crystal; symmetry; system; method; remark; result; lab value
CaNi2Zn3; P6/mmm; (0001) surface, no spin; DFT-r2SCAN; -; specific surface energy 1.39 J m⁻²; -
Mg2HgZnSe4; I-42m; -; the Wannier-Mott model (on r2SCAN's masses and permittivity); by the Wannier-Mott model; first singlet exciton binding energy using G0W0 levels 0.0426 eV; -
CdAlSbS; R3m, no. 160; -; a photovoltaic cell's simulation (drift-diffusion, with HSE06's gap and AMSET on r2SCAN's bands); -; "solar cell efficiency 4.2 %; FF under sunlight 56 %; Isc per watt of incident sunlight 328 mA/W; Voc (solar illumination) 0.23 V"; -
MnRh4Sn6; I-42m, no. 121; (100) slab; DFT-r2SCAN; -; specific surface energy 1.09 J m⁻²; -
SrO2; Immm; -; r2SCANh; -; atomic volume 15.1 Å^3/atom; SrO2 (I4/mmm): volume 13.76 Å³/atom (diffraction)
Hf2AlC MAX phase; P63/mmc, no. 194; -; the RPA on the bulk modulus (on r2SCAN's orbitals); -; bulk modulus in the random-phase approximation 147 GPa; -
VCr3; Fm-3m, no. 225; -; DFT-r2SCAN; -; "max. atomic moment 2.29 μ_B; spontaneous magnetization 0.11 T; absolute spin polarisation at the Fermi level 57 %; energy of the lowest non-ferromagnetic order relative to the ferromagnetic state -93 meV per magnetic atom"; -
Ti2MoPb; P4/mmm, no. 123; -; the RPA on a reaction (on r2SCAN's orbitals); -; RPA energy released on H2 uptake 1.12 eV per molecule; -
Mo2GaC MAX phase; -; -; DFT (LDA); -; "shear elastic modulus 106 GPa; modulus of elasticity in tension 274 GPa"; -
SrBiFeTiO6; Pc; -; r2SCAN+U; -; formation enthalpy -2.48 eV/atom; -
Y12Ni6Pb; Im-3, no. 204; -; DFT-r2SCAN; -; atomic volume 24.4 Å^3/atom; -
Mg3WN4; Pmn21, no. 31; gap: G0W0, wavelength: 589, thickness: 500; r2SCAN with independent particles and G0W0's gap, at long wavelengths; -; "static refractive index in the independent-particle approximation 2.14; independent-particle birefringence Δn in the long-wavelength limit 0.029"; -
V2PdN; P63/mmc, no. 194; -; DFT-r2SCAN; -; "mass density 8.01 g/cm^3; decomposition energy (negative if stable) 61 meV atom⁻¹; cohesive energy of the solid 5.36 eV/atom; N(EF) 0.64 per eV per atom"; -
Ti3Os; Immm, no. 71; -; DFT-r2SCAN; -; calculated band gap Eg 0.00 eV; -
Ag6VF12; R-3; (01-12) surface; DFT-r2SCAN; -; electron work function 6.45 eV; -
Ca5Al2Bi6; Pbam, no. 55; (100) slab; DFT-r2SCAN; -; specific surface energy 0.53 J m⁻²; -